Computed values

GeSi13 [R3m], biaxially strained by +1.2% in the (0001) plane by GFN1-xTB (tight binding) => theoretical electronic band gap 0.33 eV
HfNbTi2Si4 [Pmmm] by RPBE => theoretical electronic band gap 0.00 eV
cubic barium titanium oxide [Pm-3m], biaxially strained by -1.2% in the (001) plane by DFT (PBEsol) => theoretical electronic band gap 1.77 eV; vs expt.: unstrained BaTiO3 (Pm-3m): band gap 3.41 eV (thermal gap from high-temperature equilibrium conductivity (above 600 C), conductivity minimum vs PO2)
Ta2V2CN3 [P3m1] by optB88-vdW => theoretical electronic band gap 0.00 eV
α-SnSe [Pnma], -2.4% biaxial strain in the (100) plane, other dimensions held by PBE0@PBE (remark: doubtful) => theoretical electronic band gap 1.28 eV; vs expt.: unstrained SnSe (orthorhombic, Pnma): band gap 0.9 eV
InTe (indium(II) telluride), atomically thin sheet, using the InSe cell parameters by DFT (PBEsol) => theoretical electronic band gap 1.08 eV
In2GaSb3 [Imm2] by WC => theoretical electronic band gap 0.00 eV
ordered GaP0.75As0.25 [Amm2] by PBE0@PBE => theoretical electronic band gap 2.62 eV; vs expt.: GaP0.75As0.25 (alloy, F-43m): band gap 2.12 eV (300 K, indirect, single-crystal epitaxial film, optical measurement)
SnTi2O6 [C2], +1.5% biaxial strain in the (001) plane by TPSS => theoretical electronic band gap 3.84 eV
In4P2AsSb [Pmm2], +0.75% [010] uniaxial strain by DFT (PBE) => theoretical electronic band gap 0.00 eV
TeCrO6 [Amm2], using the WCrO6 cell parameters by rev-vdW-DF2 => theoretical electronic band gap 0.00 eV
ordered PtSe1.5Te0.5 [P3m1], biaxially strained by -0.8% in the (0001) plane by vdW-DF-C09 => theoretical electronic band gap 0.00 eV
Co3NiSi4 [R3], biaxially strained by +3% in the (0001) plane by WC => theoretical electronic band gap 0.00 eV
ordered Ge0.5Si0.5O2 [Imm2] by r2SCAN meta-GGA => theoretical electronic band gap 4.92 eV
Ga2AlAs3 [I-4m2] by GW (G0W0 from PBE) => theoretical electronic band gap 1.39 eV
KNbS2 [P63/mmc] by PBE0@PBE => theoretical electronic band gap 1.92 eV
AgTaO3 (silver tantalate) [R-3c] by HSE03 => theoretical electronic band gap 2.92 eV
Ba2YTaO6 [Fm-3m] by HSE06@PBE => theoretical electronic band gap 5.16 eV; vs expt.: band gap 4.6 eV (powder, diffuse reflectance)
Nb2MoVO8 [Pm], -2% [100] uniaxial strain by BLYP => theoretical electronic band gap 0.00 eV
GeO2 (germanium oxide) [I41/amd] by GW (G0W0 from PBE) => theoretical electronic band gap 4.03 eV; vs expt.: GeO2 (rutile, P42/mnm): band gap 4.68 eV
InGaAl2O6 [R3] by HSE06@PBE => theoretical electronic band gap 4.61 eV
rutile titania [P42/mnm] by GW (G0W0 from PBEsol) => theoretical electronic band gap 3.26 eV; vs expt.: band gap 3.03 eV (rutile)
KBaTiNbO6 [F-43m] by WC => theoretical electronic band gap 1.60 eV
InN (indium(III) nitride) by optB86b-vdW => theoretical electronic band gap 0.00 eV; vs expt.: band gap 0.7 eV (photoluminescence)